antiperovskite Sr3GeO (space group Pnma, orthorhombic)
functional: DFT-PBEsol
average volume per atom: 25 Å³/atom
measured: volume 25.73 Å³/atom (diffraction)